When Ca2FeSbO6 (space group P2_1/m, no. 11) is calculated with HSE03 (remark: not the ground state), the largest local spin magnetic moment μ_spin is 4.231 μ_B.
When 1T-PtSe2 (space group P-3m1) (on the lattice of PtS2) is calculated with r2SCAN+rVV10, the average nearest-neighbor distance is 2.472 Å and the ⟨d_NN⟩ (Se site, 3-fold coordination) is 2.472 Å.
We ran EAM (force field) on NiCu2Al (space group R3m, no. 160) (remark: doubtful: it relaxed to a cell whose proportions differ from the given one's by over 8%) and found that its G_VRH is 27.04 GPa, its E_VRH is 72.67 GPa, its elastic constant C11 is 122.2 GPa, its elastic constant C12 is 56.80 GPa, its elastic constant C13 is 45.63 GPa and its elastic constant C33 is 158.4 GPa.
We ran LDA on MgCd2SSe2 (space group Imm2, no. 44) (-2.4% biaxial strain parallel to (001)) and found that its calculated minimum vertical band gap is 1.016 eV.
When BAs (space group Fmm2) is calculated with rev-vdW-DF2, the crystal density is 3.781 g/cm3, the average nearest-neighbor distance is 1.955 Å, the lattice parameter a is 3.393 Å, the cell parameter along the b axis is 7.576 Å, the cell parameter along the c axis is 5.859 Å and the ⟨d_NN⟩ (As site, 3-fold coordination) is 1.956 Å. Measurements on BAs (zincblende, F-43m) find a density of 5.22 g/cm³ (300 K).
We ran HSE06@PBE on ordered CdTe0.75Se0.25 (space group P-43m, no. 215) (under +3.6% shear between [001] and [110]) and found that its calculated minimum vertical band gap is 1.222 eV.
When MnPS3 (space group C2/m) (+3.6% shear strain between [010] and [100]) is calculated with rev-vdW-DF2, the calculated E_gap is 0.9 eV. In the lab, unstrained MnPS3 (C2/m) shows a band gap of 3.0 eV.
When Fe2CoPd (space group P4/mmm) is calculated with EAM (force field), the G_VRH is 38.38 GPa, the E_VRH is 106.4 GPa, the elastic constant C11 is 223.8 GPa, the elastic constant C12 is 127.2 GPa, the elastic constant C13 is 158.8 GPa and the elastic constant C33 is 152.0 GPa.